## NaMoO2 (space group R-3m)
r2SCAN results
volume: 10.3 Å^3/atom

## Ti7PtSi8 (space group Pm), As atom occupying a Si lattice site (site 1 of 8), 1/16 substitution
PBE results
electronic DOS in a window of about ±0.4 eV centered on the Fermi energy: 0.581 states/eV per atom

## Cr2CO (space group P-6m2)
PET-MAD-S 1.6 (machine-learned potential) results
volume: 8.4 Å^3/atom

## NaLiGeTeO6 (space group R3), Sn atom occupying a Ge lattice site, 1/4 substitution
r2SCAN results
lattice parameter a: 5.122 Å
cell parameter along the c axis: 15.45 Å
mean dopant–neighbour distance over the 6 closest atoms: 2.063 Å
relative change in mean atomic volume: 2.659 %

## (111) Cu2O surface (space group Pn-3m), 5.0-Å-thick slab
HSE06 results
ionisation energy: 6.10 eV
observed: ionisation energy 5.78 eV ((111) face, 90 K, 6 eV laser photoemission)

## CdZn4Se3Te2 (space group R3m)
PET-OMAD-S+D3(BJ) (machine-learned potential) results
minimum optical phonon frequency ω_min at the Γ point (imaginary modes negative): 22.76 cm⁻¹

## Ga2NP (space group R3m)
vdW-DF-cx results
electronic DOS in a window of about ±0.2 eV centered on the Fermi energy: 0.076 states/eV per atom

## WMoTe2Se2 (space group Pm)
revTPSS results
remark: doubtful: it includes the strain energy of another functional's geometry
formation energy per atom: -0.41 eV/atom

## Ti3SeS2 (space group Cm)
PET-MAD-S 1.6 (machine-learned potential) results
bulk modulus: 119 GPa

## YCl (space group R-3m), 2D form, 2L
LDA results
electronic DOS in a window of about ±0.2 eV centered on the Fermi energy: 1.755 states/eV per atom

## HfPtS4 (space group C2/m), 2D form, 1 monolayer
PBE+D3(BJ) results
cleavage energy E_cl: 0.41 J m-2

## alpha-GeSe (space group Pnma)
rev-vdW-DF2 results
lattice parameter a: 11.13 Å
lattice parameter b: 3.904 Å
cell parameter along the c axis: 4.350 Å
density: 5.328 g cm⁻³
average distance from each atom to its closest neighbor: 2.576 Å
mean layer spacing: 5.563 Å
observed: a = 10.833, b = 3.836, c = 4.395 Å (orthorhombic alpha-GeSe, single crystal, 250.7 K, Pnma setting, single-crystal XRD, on the paper's own axes), density 5.529 g/cm³ (orthorhombic)

## FeCoTe2 (space group P-4m2), 2D form, 3L
rev-vdW-DF2 results
remark: doubtful
workfunction: 4.18 eV

## (110) LaMgSi surface (space group I41md), 7.7-Å-thick slab
PET-OMat-S (machine-learned potential) results
surface energy σ: 0.87 J m-2

## Ge3C (space group P-4m2), neutral Ge vacancy (next to 4 Ge), 32-atom simulation cell
GFN1-xTB (tight binding) results
electronic DOS in a window of about ±0.4 eV centered on the Fermi energy: 0.145 states/eV per atom

## AlGa5Se6, 2D form
PBE+D3 results
remark: doubtful
conduction band minimum below the vacuum level: 3.86 eV